First-principles data

Compound; Space group; Case; Functional; Remark; Result; experiment
wurtzite ZnS; P63mc; -0.75% biaxial strain in the (0001) plane; DFT (LDA); -; calculated direct band gap 2.052 eV; unstrained ZnS (2H, P63mc): band gap = 3.91 eV (2 K, gap at Gamma)
rock-salt HfC; Fm-3m, no. 225; +3% shear strain between [001] and [110]; PET-MAD-S 1.6 (machine-learned potential); without LO-TO splitting; ω_max(Γ) 420 cm⁻¹; -
BN; F-43m, no. 216; at 5 GPa; PET-OMAD-S (machine-learned potential); -; "polycrystalline longitudinal sound velocity 15.36 km/s; S-wave velocity of the polycrystalline material 9.809 km/s; Debye temperature from elastic wave velocities 1789 K"; "BN (F-43m) at ambient pressure: Debye temperature = 1860 K (calorimetric, T→0 limit from published cryogenic heat capacities); BN (zinc blende, F-43m) at ambient pressure: transverse speed of sound = 10.78 km/s (average calculated from measured elastic moduli); BN (zincblende, F-43m) at ambient pressure: longitudinal speed of sound = 16420 m/s (orientational average, from measured elastic moduli)"
CaF2; Fm-3m; -1% biaxial strain in the (001) plane; DFT-PBE; -; "hole eff. mass (directional harmonic avg.) 1.957 m_e; energy relative to the unstrained structure 1.455 meV/atom; mean biaxial stress (tension positive) -1.712 GPa"; -
ZnSiN2; R-3m, no. 166; +2% biaxial strain in the (11-20) plane; DFT-PBEsol; -; B0 217 GPa; -
WC-type NbN; P-6m2, no. 187; -2% biaxial strain in the (11-20) plane; DFT-PBEsol; -; atomic volume 10.4 Å³ per atom; unstrained NbN (P-6m2): volume = 10.44 Å³/atom (diffraction)
GeS; R3m, no. 160; -; PET-OMat-S (machine-learned potential); -; atomic volume 21.1 Å³ per atom; GeS (Pnma): volume = 20.54 Å³/atom (diffraction)
hexagonal TaB2; -; at 4 GPa; DFT-r2SCAN; -; atomic volume 9.0 Å³ per atom; TaB2 (P6/mmm) at ambient pressure: volume = 8.81 Å³/atom (diffraction)
ZnTe; F-43m; at 1.5 GPa; DFT-PBEsol; -; "hole eff. mass (directional harmonic avg.) 0.189 m_e; VRH shear modulus G 24.62 GPa; Hill Young's modulus EH 64.68 GPa; c11 78.57 GPa; c12 47.29 GPa"; ZnTe (F-43m) at ambient pressure: hole mass = 0.65 m_e (298 K), shear modulus = 23.5 GPa, Young's modulus = 61.1 GPa, C11 = 71.3 GPa (300 K), C12 = 40.7 GPa (300 K)
L12 PtCu3; -; at 1.5 GPa; PET-OMAD-S (machine-learned potential); -; B0 190 GPa; -
LaSc3As4 (lanthanum scandium arsenide); Pm-3m, no. 221; -; DFT-PBEsol; -; "VRH shear modulus G 49.01 GPa; Hill Young's modulus EH 122.4 GPa; largest normal-mode wavenumber at the simulation cell's Brillouin-zone center 249.3 cm⁻¹; energy of mixing ΔE_mix (reference states: ScAs and LaAs, both in space group Fm-3m) 137.7 meV/atom; isotropic Poisson ratio (VRH) 0.249; polycrystalline longitudinal sound velocity 5.245 km/s"; -
delafossite CuAlO2; R-3m; at 16 GPa; DFT-PBEsol; doubtful; c-axis phonon thermal conductivity κph at T = 300 K 97.40 W/(m·K); CuAlO2 (delafossite, R-3m) at ambient pressure: thermal conductivity = 3.5 W/(m K) (298 K, bulk material)
InGaN2 (indium gallium nitride); P-4m2, no. 115; -; DFT-PBEsol; -; "VRH shear modulus G 73.31 GPa; Hill Young's modulus EH 190.7 GPa; c11 282.0 GPa; c12 61.91 GPa; c13 131.6 GPa"; -
HfSiC2; P3m1, no. 156; -; WC; -; CBM effective mass 0.34 m_e; -
B2 MgAg; Pm-3m; +4.5% biaxial strain in the (001) plane; PET-MAD-S 1.6 (machine-learned potential); -; minimum optical phonon frequency ω_min at the Γ point (imaginary modes negative) 183.5 cm⁻¹; -
purple plague (AuAl2); Fm-3m, no. 225; at 2.5 GPa; MACE-MPA-0 (machine-learned potential); -; atomic volume 18.1 Å³ per atom; AuAl2 (Fm-3m) at ambient pressure: volume = 18.00 Å³/atom (diffraction)
RuB2-type OsB2; -; +1.2% biaxial strain in the (010) plane; DFT-PBEsol; -; room-temperature resistivity 25.7 micro-ohm cm; unstrained OsB2 (orthorhombic, Pmmn): resistivity = 36 μΩ cm (ceramic, 300 K, four-probe ac resistivity)
rock-salt SrTe; Fm-3m, no. 225; +2.4% biaxial strain in the (110) plane, other dimensions held; GW (G0W0@PBE); -; calculated electronic band gap 2.82 eV; unstrained SrTe (Fm-3m): smallest direct gap = 3.6 eV (optical spectroscopy)
InSb (indium antimonide); -; -; DFT-PBEsol; -; B0 43 GPa; bulk modulus = 46.9 GPa
RuIr; P4/mmm; -; PET-OMAD-S (machine-learned potential); -; "c44 286.2 GPa; isotropic Poisson ratio (VRH) 0.203; polycrystalline longitudinal sound velocity 6.205 km/s; S-wave velocity of the polycrystalline material 3.787 km/s; Debye temperature from elastic wave velocities 520.5 K"; -
Ir2P; Fm-3m; -; MACE-MPA-0 (machine-learned potential); -; atomic volume 14.2 Å³ per atom; volume = 14.19 Å³/atom (diffraction)
LaMg2 intermetallic; Fd-3m, no. 227; -; SCAN; -; average DOS within approximately ±0.2 eV of the Fermi level 0.799 states/eV per atom; -
BaMg2Bi2 intermetallic; P-3m1, no. 164; -; HSE06@PBE; -; calculated direct band gap 1.206 eV; -
cubic ReO3; -; at 15 GPa; DFT-PBEsol; -; B0 326 GPa; ReO3 (Pm-3m) at ambient pressure: bulk modulus = 200 GPa (isothermal, linear PV fit)